* chromium(III) oxychloride (CrOCl), atomically thin sheet: WC ionisation energy 5.55 eV
* calcium chloride (CaCl2), atomically thin sheet, +1.5% uniaxial strain in its plane, at right angles to a shortest lattice vector: HSE06@PBE E_vac − E_CBM 1.57 eV
* Ge3Si3N8 (P-6): PET-OMAD-S (machine-learned potential) (remark: without LO-TO splitting) highest phonon wavenumber at q = 0 (without LO–TO splitting) 969 1/cm
* Cs2CdPbBr6 (Fm-3m, no. 225), -2% biaxial strain in the (001) plane: LAK electron effective mass 0.29 m_e
* PtSSe, atomically thin sheet: DFT (PBEsol) (remark: doubtful) ionisation energy 6.30 eV
* Hf4SiN3 (P6_3/mmc, no. 194): PET-OMat-S (machine-learned potential) heat of formation -1.48 eV per atom
* eta-AuSn4 (Ccce): PBE+D3(BJ) cell volume per atom 25.2 Å³ per atom; vs experiment: AuSn4 (Aea2): volume 24.84 Å³/atom (diffraction)
* WMoSe2Te2 (P3m1), -0.75% uniaxial strain along [11-20]: DFT-LDA (remark: doubtful) electron effective mass 0.57 m_e
* ordered Zr0.125Ti0.875Si (Pmmm, no. 47), +2% uniaxial strain along [100]: DFT (PBEsol) DOS near EF (about ±0.4 eV) 0.588 states/eV per atom, uniaxial tensile stress (negative in compression) 2.391 GPa
* ordered Si0.5Ge0.5 (Pmna, no. 53), +3% shear strain between [100] and [010]: Tersoff (force field) elastic strain energy 2.407 meV atom⁻¹, τ 1.200 GPa
* Ba2TiVS6 (P-3m1), +1% biaxial strain in the (0001) plane: DFT (PBE) (remark: doubtful) DOS near EF (about ±0.2 eV) 0.339 states/eV per atom, spin polarization P close to the Fermi level 34.53 %
* BiSb3Te6 (R3m, no. 160): SevenNet-l3i5+D3(BJ) (machine-learned potential) cell volume per atom 31.9 Å³ per atom
* zinc metagermanate (ZnGeO3) (C2/m, no. 12), on the lattice of ZnSnO3: HSEsol calculated lowest direct bandgap 2.097 eV
* In2B4N3P3 (Amm2), at 4 GPa: HSE06@PBE (remark: doubtful: the step to a band edge, which was taken from another method's bands, may not hold here) calculated electronic band gap 0.67 eV
* WTiO4 (Pmn2_1, no. 31): PET-MAD-S 1.6 (machine-learned potential) (remark: without LO-TO splitting) highest phonon wavenumber at q = 0 (without LO–TO splitting) 713 1/cm
* Cr2CoAl (F-43m): DFT (PBE) (remark: doubtful) cell volume per atom 11.7 Å³ per atom
* TiSi2O6 (C222, no. 21), +0.75% biaxial strain in the (001) plane: DFT (PBEsol) (remark: doubtful) electron effective mass 3.13 m_e
* MgCd2Zn2Te5 (Imm2, no. 44), +1% biaxial strain in the (001) plane: DFT (PBEsol) cell volume per atom 31.7 Å³ per atom
* aluminum oxide (Al2O3) (R3m, no. 160): CHGNet 0.3.0 (machine-learned potential) θD from elastic constants 789.0 K; vs experiment: Al2O3 (corundum, R-3c): Debye temperature 1026 K (298 K, from elastic constants, from room-temperature elastic data)
* 4H-BaRuO3 (P63/mmc): DFT (PBEsol) unit-cell parameter a 5.703 angstrom, lattice parameter c 9.455 angstrom, ρ 7.142 g cm⁻³, mean nearest-neighbour distance 2.159 angstrom; vs experiment: a = 5.73, c = 9.5 Å (4H, ceramic)
* ScBN2 (P-62m, no. 189): DFT-LDA DOS near EF (about ±0.4 eV) 0.233 states/eV per atom
* WMoS3Se (P3m1): r²SCAN+rVV10 heat of formation -0.93 eV per atom
* LiCa4GaAs4 (Cm, no. 8): DFT (PBE) (remark: doubtful: the gap is so narrow that the bands may be inverted) hole eff. mass (directional harmonic avg.) 0.265 m_e
* NaNbO3 (Pnma): DFT (PBEsol) softest optical mode frequency at q = 0 (negative if unstable) -154.8 1/cm, average high-frequency dielectric constant 6.282, orientationally averaged refractive index in the long-wavelength limit 2.506
* cubic SrSnO3 (Pm-3m): DFT (PBEsol) heat of formation -2.28 eV per atom
* germanium tetrabromide (GeBr4) (P-43m, no. 215), +3% biaxial strain in the (001) plane: r²SCAN+D3(BJ) ρ 3.470 g cm⁻³, mean nearest-neighbour distance 2.282 angstrom, shortest center-to-vertex distance in the Ge coordination polyhedron 2.282 angstrom, maximum first-shell bond length around germanium 2.282 angstrom, lattice strain perpendicular to the (001) planes -0.888 %
* BAlAsBi (P3m1), on the lattice of BAlAsSb: DFT (PBEsol) DOS near EF (about ±0.2 eV) 0.371 states/eV per atom, mean magnitude of the group velocity on the Fermi surface 5.504 10⁵ m/s
* Pb6S3Se2Te (P2/m, no. 10): DFT (PBEsol) cell volume per atom 28.0 Å³ per atom
* Cs2Sr2BrCl5 (I4/mmm, no. 139): SevenNet-0 (machine-learned potential) heat of formation -2.33 eV per atom
* SnPbGe2 (P-4m2, no. 115), +0.75% uniaxial strain along [100]: DFT (PBEsol) DOS near EF (about ±0.2 eV) 0.140 states/eV per atom
* L10 PdZn (P4/mmm): RPBE cell volume per atom 14.8 Å³ per atom; vs experiment: volume 14.06 Å³/atom (diffraction)
* TaNbCN (P4/mmm, no. 123): DFT-LDA DOS near EF (about ±0.2 eV) 0.399 states/eV per atom, mean magnitude of the group velocity on the Fermi surface 8.576 10⁵ m/s